Formula  Symmetry  System  Functional  Remark  Result  experiment
ordered Si₀.₅Ge₂.₅N₄  No. 6  ε_biax = +1% in the (001) plane  GGA-PBE  -  unit-cell edge length a 8.148 Å; cell length b 3.122 Å; c lattice constant 8.053 Å; density 4.728 g cm⁻³; ⟨dNN⟩ 1.834 Å; shortest center-to-vertex distance in the Ge coordination polyhedron 1.850 Å  -
Ag2MnCrF7  Imma  -  PBE+U  -  unit-cell edge length a 7.600 Å; cell length b 10.77 Å; c lattice constant 7.851 Å  -
SrBaTi₂O₆  No. 123  -  GGA-PBEsol  -  unit-cell edge length a 3.931 Å; c lattice constant 7.859 Å; density 5.697 g cm⁻³; ⟨dNN⟩ 2.117 Å; shortest center-to-vertex distance in the Ba coordination polyhedron 2.780 Å; distance from barium to the furthest atom in its first coordination sphere 2.822 Å  -
MgNiFe4O8  R3m  -  r²SCAN  not the ground state  unit-cell edge length a 5.971 Å; c lattice constant 14.50 Å; density 4.833 g cm⁻³; ⟨dNN⟩ 1.955 Å  -
ordered Ge₀.₇₅Si₀.₂₅  No. 166  ε_biax = +1% in the (0001) plane  GGA-PBE  -  unit-cell edge length a 4.057 Å; c lattice constant 39.19 Å; density 4.387 g cm⁻³; ⟨dNN⟩ 2.451 Å; shortest center-to-vertex distance in the Si coordination polyhedron 2.365 Å; distance from silicon to the furthest atom in its first coordination sphere 2.467 Å  -
InAl₂P₃  No. 36  ε_biax = -2.25% in the (001) plane  GGA-PBE  -  unit-cell edge length a 11.68 Å; cell length b 6.749 Å; c lattice constant 6.617 Å; density 3.332 g cm⁻³; ⟨dNN⟩ 2.378 Å; shortest center-to-vertex distance in the Al coordination polyhedron 2.344 Å  -
La₂MnAlO₆  No. 123  8 GPa  GGA-PBE  -  unit-cell edge length a 3.814 Å; c lattice constant 7.569 Å; density 6.872 g cm⁻³; ⟨dNN⟩ 2.046 Å; shortest center-to-vertex distance in the Al coordination polyhedron 1.852 Å; distance from aluminum to the furthest atom in its first coordination sphere 1.907 Å  -
K₂Li₃GaO₄  No. 14  ε_biax = +1.6% in the (001) plane  GGA-PBE  -  unit-cell edge length a 5.682 Å; cell length b 9.051 Å; c lattice constant 10.99 Å; density 2.954 g cm⁻³; ⟨dNN⟩ 2.078 Å; shortest center-to-vertex distance in the K coordination polyhedron 2.731 Å  -
ordered Mo₀.₇₅W₀.₂₅Si₂  No. 71  ε_biax = +0.5% in the (010) plane  r²SCAN  -  unit-cell edge length a 4.558 Å; cell length b 7.803 Å; c lattice constant 9.115 Å; density 7.135 g cm⁻³; ⟨dNN⟩ 2.584 Å; shortest center-to-vertex distance in the Si coordination polyhedron 2.567 Å  -
ZnSn₃O₄  No. 99  -  PBE+D3(BJ)  -  unit-cell edge length a 3.871 Å; c lattice constant 9.182 Å; density 5.860 g cm⁻³; ⟨dNN⟩ 2.157 Å  -
RuCoNi  P3m1  -  GGA-PBEsol  -  unit-cell edge length a 2.557 Å; c lattice constant 6.112 Å; density 10.50 g cm⁻³; ⟨dNN⟩ 2.481 Å; shortest center-to-vertex distance in the Co coordination polyhedron 2.467 Å; distance from cobalt to the furthest atom in its first coordination sphere 2.557 Å  -
SrCoNi₄As₃  No. 63  -  GGA-PBE  -  unit-cell edge length a 3.730 Å; cell length b 12.18 Å; c lattice constant 12.01 Å  -
CaMgCl₄  No. 164  -  PBE+D3(BJ)  -  unit-cell edge length a 3.833 Å; c lattice constant 11.69 Å; density 2.302 g cm⁻³; ⟨dNN⟩ 2.627 Å  -
stishovite (SiO₂)  -  -  GGA-PBE  -  unit-cell edge length a 4.229 Å; c lattice constant 2.689 Å; density 4.148 g cm⁻³; ⟨dNN⟩ 1.773 Å  a = 4.179, c = 2.665 Å (stishovite, 298 K, X-ray diffraction), density = 4.285 g/cm³ (stishovite, 296 K, X-ray diffraction)
In₆AlP₇  No. 119  -  LDA  -  unit-cell edge length a 4.086 Å; c lattice constant 40.35 Å; density 4.597 g cm⁻³; ⟨dNN⟩ 2.491 Å  -
LuRu3B2  P6/mmm  +3% biaxial strain in the (0001) plane  r²SCAN  -  unit-cell edge length a 5.609 Å; c lattice constant 2.955 Å; density 10.31 g cm⁻³; ⟨dNN⟩ 2.319 Å; shortest center-to-vertex distance in the Lu coordination polyhedron 2.955 Å; distance from lutetium to the furthest atom in its first coordination sphere 3.238 Å  unstrained LuRu3B2 (P6/mmm): a = 5.439, c = 3.016 Å (diffraction)
NaLi₂Bi₃S₆  No. 12  ε_biax = +3% in the (010) plane  GGA-PBE  -  unit-cell edge length a 7.174 Å; cell length b 11.86 Å; c lattice constant 7.114 Å; density 4.990 g cm⁻³; ⟨dNN⟩ 2.775 Å; shortest center-to-vertex distance in the S coordination polyhedron 2.695 Å  -
ordered CdS₀.₆Se₀.₄  No. 160  ε_biax = -1% in the (0001) plane  r²SCAN  -  unit-cell edge length a 4.184 Å; c lattice constant 52.30 Å; density 5.128 g cm⁻³; ⟨dNN⟩ 2.558 Å; shortest center-to-vertex distance in the Cd coordination polyhedron 2.537 Å; distance from cadmium to the furthest atom in its first coordination sphere 2.649 Å  -
LaBiAl₂O₆  No. 121  -1% uniaxial deformation along [001]  r²SCAN  -  unit-cell edge length a 5.342 Å; c lattice constant 7.540 Å; density 7.684 g cm⁻³; ⟨dNN⟩ 2.014 Å; shortest center-to-vertex distance in the La coordination polyhedron 2.507 Å; distance from lanthanum to the furthest atom in its first coordination sphere 2.847 Å  -
BaMgSe2  R-3m  -  GGA-PBE  -  unit-cell edge length a 4.313 Å; c lattice constant 21.15 Å; density 4.671 g cm⁻³; ⟨dNN⟩ 2.968 Å; shortest center-to-vertex distance in the Ba coordination polyhedron 3.252 Å; distance from barium to the furthest atom in its first coordination sphere 3.252 Å  -
InAlSb2  P-4m2  -2.25% biaxial strain in the (001) plane  GGA-PBEsol  -  unit-cell edge length a 4.372 Å; c lattice constant 6.452 Å; density 5.188 g cm⁻³; ⟨dNN⟩ 2.688 Å; shortest center-to-vertex distance in the Al coordination polyhedron 2.658 Å; distance from aluminum to the furthest atom in its first coordination sphere 2.658 Å  -
AlBN₂  No. 8  ε_biax = -0.5% in the (001) plane  GGA-PBE  -  unit-cell edge length a 11.34 Å; cell length b 2.662 Å; c lattice constant 4.906 Å; density 3.116 g cm⁻³; ⟨dNN⟩ 1.590 Å; shortest center-to-vertex distance in the Al coordination polyhedron 1.867 Å  -
InAlO₃  No. 12  +1.5% uniaxial deformation along [001]  GGA-PBEsol  -  unit-cell edge length a 12.79 Å; cell length b 3.165 Å; c lattice constant 6.013 Å; density 5.293 g cm⁻³; ⟨dNN⟩ 1.849 Å; shortest center-to-vertex distance in the Al coordination polyhedron 1.763 Å  -
ordered Ga₀.₈Al₀.₂As  No. 82  ε_biax = -2.4% in the (001) plane  GGA-PBEsol  -  unit-cell edge length a 8.780 Å; c lattice constant 5.817 Å; density 5.040 g cm⁻³; ⟨dNN⟩ 2.441 Å; shortest center-to-vertex distance in the Ga coordination polyhedron 2.444 Å; distance from gallium to the furthest atom in its first coordination sphere 2.445 Å  -